Calculated properties

r2SCAN meta-GGA run on Ga₂AlBN₄ in P3m1, at 8 GPa finished: theoretical smallest direct gap = 3.732 eV
HSE06@PBE run on Li₈HfO₆ in R3̄, +3% strain along the [0001] axis, no transverse cell relaxation finished: theoretical smallest direct gap = 6.928 eV
PBE0@PBE run on K3TaNb2O9 in Amm2, +4.5% biaxial strain in the (100) plane finished: theoretical smallest direct gap = 5.655 eV
GLLB-SC run on Ba₂HfZrO₆ in P4/mmm finished: theoretical smallest direct gap = 6.468 eV
HSE06@PBE run on β-lead(II) oxide in Pbcm, +2.25% [001]/[100] shear strain finished: theoretical smallest direct gap = 3.086 eV [experimental value: unstrained PbO (P4/nmm): smallest direct gap 2.84 eV (300 K, optical absorption)]
DFT (PBE) run on Sb₄GaVO₁₀ in Cm, (001) biaxial strain, ε∥ = -2.4%, ε⊥ = 0 finished: theoretical smallest direct gap = 1.995 eV
DFT (PBEsol) run on SrLa2ZrO6 in P21/c, on the lattice of BaLa2ZrO6 finished: theoretical smallest direct gap = 2.646 eV
HSE06@PBE run on Al₃P₂As in Imm2 finished: theoretical smallest direct gap = 2.282 eV
HSE06@PBE run on ordered GeS₀.₂₅Se₁.₇₅ in C2, +0.5% isotropic strain within the (010) plane finished: theoretical smallest direct gap = 2.752 eV
HSE06@PBE run on Pb₂SbNbO₆ in Amm2, +1.2% isotropic strain within the (001) plane finished: theoretical smallest direct gap = 1.569 eV
HSE06@PBE run on CdZn₃SeTe₃ in P3m1 finished: theoretical smallest direct gap = 1.002 eV
revPBE+D3(BJ) run on ordered Al₀.₇₅In₀.₂₅P in Amm2 finished: theoretical smallest direct gap = 1.588 eV
HSE06 hybrid DFT run on BaSc₂HfO₆ in P4/mmm finished: theoretical smallest direct gap = 3.008 eV
DFT (PBEsol) run on lonsdaleite (carbon), +2% isotropic strain within the (0001) plane finished: theoretical smallest direct gap = 4.623 eV [experimental value: unstrained C (diamond, Fd-3m): smallest direct gap 7.02 eV (single crystal, 295 K, type IIb, optical)]
HSE06@PBE run on NaAuO2 in Cmcm finished: theoretical smallest direct gap = 3.507 eV
GW (G0W0 from PBE) run on ordered Cd₀.₅Zn₀.₅F₂ in Cmmm, -3% strain along the [100] axis, no transverse cell relaxation finished: theoretical smallest direct gap = 6.188 eV
GFN1-xTB (tight binding) run on ordered Sn₀.₂Si₀.₈C in I4̄m2, -1.5% isotropic strain within the (100) plane finished: theoretical smallest direct gap = 2.005 eV
B3LYP run on ordered Ga₀.₅Al₀.₅N in P3m1 finished: theoretical smallest direct gap = 4.264 eV
DFT (PBE) run on LiCu₃Al₄O₈ in C2 finished: theoretical smallest direct gap = 1.477 eV
HSEsol run on HfZrTi2O8 in C2/m finished: theoretical smallest direct gap = 3.954 eV
HSE06@PBE run on ordered Ga₀.₂₅Al₀.₇₅N in P4̄3m, -1% isotropic strain within the (001) plane finished: theoretical smallest direct gap = 4.633 eV [experimental value: Ga0.25Al0.75N (alloy, P63mc): band gap 5.2 eV (film, doped, 295 K, photoluminescence)]
HSE06@PBE run on K₂TaNbO₆ in Pmm2 finished: theoretical smallest direct gap = 3.869 eV
PBE0@PBE run on o-hafnium oxide in Pca2₁ finished: theoretical smallest direct gap = 7.314 eV [experimental value: HfO2 (phase not stated): smallest direct gap 5.9 eV]
r2SCAN meta-GGA run on Ag₆AsPS₆ in R3, -1.2% axial strain in the [0001] direction finished: theoretical smallest direct gap = 1.930 eV
PBEsol+D3 run on ordered Ga₀.₇₅Al₀.₂₅P in P3m1, constrained to the Ga₃AlAs₄ lattice finished: theoretical smallest direct gap = 1.034 eV
HSE06@PBE run on Lu₂Ge₂O₅ in P3̄m1 finished: theoretical smallest direct gap = 1.852 eV
PBE+D3(BJ) run on alpha-NaS in P-62m, +1% biaxial strain in the (0001) plane finished: theoretical smallest direct gap = 1.716 eV
PBE0 run on V2O5 in P-1 finished: theoretical smallest direct gap = 4.189 eV [experimental value: V2O5 (Pmmn): smallest direct gap 2.3 eV (powder, diffuse reflectance)]
optB88-vdW run on HfSnS2Se2 in P3m1, +1% biaxial strain in the (0001) plane finished: theoretical smallest direct gap = 0.763 eV
r2SCAN meta-GGA run on strontium aluminum niobate in P4/mmm, +1.5% axial strain in the [100] direction finished: theoretical smallest direct gap = 1.382 eV
revPBE run on La₄N₂O₃ in P6̄m2, at 4.5 GPa (remark: doubtful: the gap is so narrow that the bands may be crossed or inverted) finished: theoretical smallest direct gap = 0.113 eV
HSE06@PBE run on K3HI2 in P4/mmm, on the lattice of Rb3HI2 finished: theoretical smallest direct gap = 4.394 eV